Calculated properties

| formula | symmetry | system | method | remark | calculated VBM–CBM gap [eV] | observed |
|---|---|---|---|---|---|---|
| YAuSi (yttrium gold silicide) | #62 | (001)-oriented surface, 3.9 Å film | HSE06 | - | 0.00 | - |
| CsLiTiF6 | P312 | (11-20) surface, 5.3 Å film | MS-B86bl | - | 5.42 | - |
| V2AlN | P63/mmc | - | PBEsol | - | 0.00 | - |
| Cd2HgTe3 (cadmium mercury telluride) | #36 | (100)-oriented surface, 13.8 Å film | HSE12s | - | 1.72 | - |
| AgAsLi2S4 | #121 | - | HSE06 | - | 2.69 | - |
| Ca2O3S3Ti2 | #42 | - | DD-r2SCANH | - | 1.75 | - |
| KTlCu2Cl4 (potassium thallium copper chloride) | #23 | (010)-oriented surface, 14.7 Å film | HSE06 | - | 4.15 | - |
| PrMnGe (praseodymium manganese germanide) | #129 | - | N12 | - | 0.00 | - |
| Cs2KRbIn4O4 | P1 | - | HSE06 | - | 1.29 | - |
| Ta3Nb2Ge (tantalum niobium germanide) | #65 | - | r²SCAN | - | 0.00 | - |
| Al3As3Ga3PSb2 | #8 | - | B1WC | - | 1.57 | - |
| orthorhombic GePt | - | - | HSE06 | - | 0.00 | band gap 0 eV (B31, a metal, no gap) |
| RbAgO2 (rubidium silver oxide) | #63 | (100)-oriented surface, 7.0 Å film | HSE06 | - | 2.14 | - |
| intermetallic Li2AuSn2 | #141 | (001)-oriented surface, 14.7 Å film | r2SCAN+SOC | - | 0.00 | - |
| NbVC (niobium vanadium carbide) | #12 | (010)-oriented surface, 7.5 Å film | r2SCAN+D3(BJ)-ATM | - | 0.00 | - |
| La2Ni3Pd2Au2 | Fmm2 | - | HSE06 | - | 0.00 | - |
| Li2NiO2 (lithium nickel oxide) | #164 | (0001)-oriented surface, 4.9 Å film | HSE06 | doubtful: two programs disagree under PBEsol | 3.05 | - |
| Sr2UCu2S5 (strontium uranium copper sulfide) | #12 | - | HSE06 | - | 1.50 | - |
| intermetallic Hf2AgZn2 | #127 | (100)-oriented surface, 10.0 Å film | PBEsol | - | 0.00 | - |
| intermetallic Ba6IrPt | #148 | - | TASK | - | 0.00 | - |
| intermetallic Ta4Mo | - | slab model of the (001) surface, about 8 Å thick ({100} on the underlying cubic axes), with Zr for the outermost Ta | rVV10 | - | 0.00 | - |
| CoSe2 | P-3m1 | sheet, 2 layers | HSE06 | - | 0.00 | bulk CoSe2 (Pa-3): band gap 0 eV (a metal, no gap) |
| chalcopyrite CuGaTe2 | - | - | HSE06 | - | 1.31 | band gap 1.24 eV (chalcopyrite, direct) |
| LaIr4B4 (lanthanum iridium boride) | #86 | - | HSE06 | - | 0.00 | - |